Computed values

Compound	Space group	System	Method	Result	measured
hexagonal ReMoS4	P-6m2	-	r²SCAN+rVV10	a-axis length 3.202 angstrom; lattice constant c 12.21 angstrom; ρ_calc 6.283 g/cm3; average distance from each atom to its closest neighbor 2.401 angstrom; minimum first-shell distance around S 2.390 angstrom; largest S–ligand distance in the first coordination shell 2.412 angstrom	-
rhombohedral Co2Ca3O6	R-3c	-	r²SCAN	a-axis length 9.050 angstrom; lattice constant c 10.41 angstrom; ρ_calc 4.508 g/cm3; average distance from each atom to its closest neighbor 2.039 angstrom	a = 9.073, c = 10.383 Å (rhombohedral, 35 K, hexagonal setting, powder neutron diffraction)
monoclinic ordered PbSn3Se3.5S0.5	Cm	biaxial ε∥ = +1%, (010) plane	r²SCAN+rVV10	a-axis length 12.81 angstrom; unit-cell parameter b 8.419 angstrom; lattice constant c 8.710 angstrom; ρ_calc 6.496 g/cm3; average distance from each atom to its closest neighbor 2.725 angstrom; minimum first-shell distance around Se 2.686 angstrom	-
SbSe	Imm2	-4.5% biaxial strain in the (010) plane	r²SCAN+D3(BJ)	a-axis length 3.748 angstrom; unit-cell parameter b 14.52 angstrom; lattice constant c 3.958 angstrom; ρ_calc 6.189 g/cm3; average distance from each atom to its closest neighbor 2.664 angstrom; minimum first-shell distance around Sb 2.664 angstrom	-